First-principles data

HSEsol predicts that Ge2As2Te5 (P-3m1, no. 164) (+2.4% biaxial strain in the (0001) plane, other dimensions held) has a calculated E_g (direct) of 0.679 eV.

GW (G₀W₀@PBE) gives cubic SrZrO3 a calculated bandgap of 4.97 eV.

r²SCAN gives L12 Mg3Sn a ΔE_f of -0.14 eV per atom.

GGA-PBEsol predicts that a two-dimensional (2D) nanosheet of ordered SnS0.5Se0.5 (+3.2% uniaxial strain in its plane, at right angles to a shortest lattice vector) has a calculated E_g (direct) of 1.218 eV.

SevenNet-0 (machine-learned potential) predicts that HfGe2SiO8 (Pmmm) has a K_0 of 220 GPa.

RPBE gives SrPbSn2O6 (I-42m, no. 121) a calculated bandgap of 1.69 eV.

GGA-PBE gives VC (P-6m2) a N(E) within ~0.2 eV of E_F of 0.730 states/eV per atom, an average Fermi velocity of 2.739 10⁵ m/s, a spin polarization near the Fermi level of -10.67 % and a maximum local spin moment of 0.501 μB.

GGA-PBEsol gives Sc2ZrO5 (Cmc21, no. 36) an atomic volume of 13.3 A^3/atom.

GGA-PBE predicts that PtAl2 (Fm-3m) (on the lattice of PtIn2) has an elastic stiffness constant C44 of 29.28 GPa.

PBE+U gives Cs4Fe3CoF12 (R-3m, no. 166) an atomic volume of 17.2 A^3/atom.

r2SCAN+rVV10 predicts that CdS (P63/mmc) has an atomic volume of 20.4 A^3/atom. In the lab, CdS (F-43m) shows a volume of 24.81 Å³/atom (diffraction).

GGA-PBEsol gives PtPdTe4 (C2/m) (+1.6% biaxial strain in the (001) plane) an a of 12.57 angstrom, a lattice parameter b of 4.102 angstrom, a c-axis length of 6.944 angstrom, a density of 9.193 g cm⁻³, an average nearest-neighbour interatomic distance of 2.696 angstrom and a shortest bond length from Pd to its first coordination sphere of 2.694 angstrom.

GGA-PBE predicts that ScInGa2O6 (P3m1, no. 156) (remark: doubtful: it includes the strain energy of another functional's geometry) has a ΔE_f of -2.06 eV per atom.

r²SCAN gives Al8C3Si3 (C2/m, no. 12) a N(E) within ~0.4 eV of E_F of 0.217 states/eV per atom.

HSE predicts that SbBa3N (P63/mmc, no. 194) (on the lattice of LiBa3N) has a calculated bandgap of 1.16 eV.

GGA-PBE predicts that a two-dimensional (2D) nanosheet of ZrSnSe4 has a vacuum work function of 5.87 eV.

GGA-PBE gives Ce2Pt2CdPb (Cm) (+4.5% biaxial strain in the (001) plane, other dimensions held) a maximum local spin moment of 0.741 μB and a half-trace of the in-plane stress tensor (compression negative) of 4.690 GPa.

GGA-PBE gives Mg6S5Se (P3m1, no. 156) an orientationally averaged effective hole mass (harmonic average) of 0.735 mₑ.

LDA gives AuGa2 (Fm-3m, no. 225) an atomic volume of 18.4 A^3/atom. Measurements on it find a volume of 18.57 Å³/atom (diffraction).

PBEsol+SOC predicts that ordered Cs0.5K0.5Br0.5I0.5 (P4mm, no. 99) (+2% biaxial strain in the (100) plane, other dimensions held) has a calculated bandgap of 3.59 eV.

r²SCAN predicts that hexagonal diamond Sn (P63/mmc, no. 194) has an atomic volume of 35.2 A^3/atom. In experiments on Sn (I41/amd), the volume is 27.06 Å³/atom (298 K, diffraction).

GGA-PBE predicts that BiVTe4 (P2/m, no. 10) (-3.6% biaxial strain in the (001) plane, other dimensions held) has a net magnetization of 0.15 μB/atom.

GGA-PBEsol predicts that Pb2FeTaO6 (P4/mmm) (+0.8% biaxial strain in the (001) plane) (remark: not the ground state) has an ε_zz (z normal to the (001) plane) of -0.881 %.

TPSS predicts that Sr2AlNbO6 (P4/mmm, no. 123) (remark: doubtful: it includes the strain energy of another functional's geometry) has a ΔE_f of -2.96 eV per atom.

GLLB-SC predicts that TaNbO5 (Pm) (remark: doubtful) has an orientationally averaged effective hole mass (harmonic average) of 2.309 mₑ.

PET-OMAD-S (machine-learned potential) gives SnGe3S4 (C2/m) a ΔE_f of -0.32 eV per atom.

GGA-PBE predicts that NbVN2 (P3m1) has an atomic volume of 12.0 A^3/atom.

r²SCAN gives h-LuMnO3 (P63cm, no. 185) a maximum local spin moment of 3.680 μB. In the lab, it shows an ordered moment of 3.7 μB (hexagonal, for Mn, 4.2 K).

HSE predicts that B2SbAs (R3m) has a calculated E_g (direct) of 1.888 eV.

PET-OMAD-S (machine-learned potential) gives W2ReO9 (P-3m1, no. 164) an atomic volume of 13.6 A^3/atom.

GGA-PBEsol predicts that FePI (Pmn21, no. 31) (+2% uniaxial strain along [010]) has an a of 3.517 angstrom, a c-axis length of 5.847 angstrom, a density of 6.628 g cm⁻³, an average nearest-neighbour interatomic distance of 2.355 angstrom and an average transverse strain of -0.467 %.

GGA-PBEsol gives Zn3Al2Ge3N8 (Cmm2, no. 35) (+0.75% biaxial strain in the (001) plane) a N(E) within ~0.4 eV of E_F of 0.024 states/eV per atom, an E(ε) − E(0) of 0.800 meV per atom and a half-trace of the in-plane stress tensor (compression negative) of 1.690 GPa.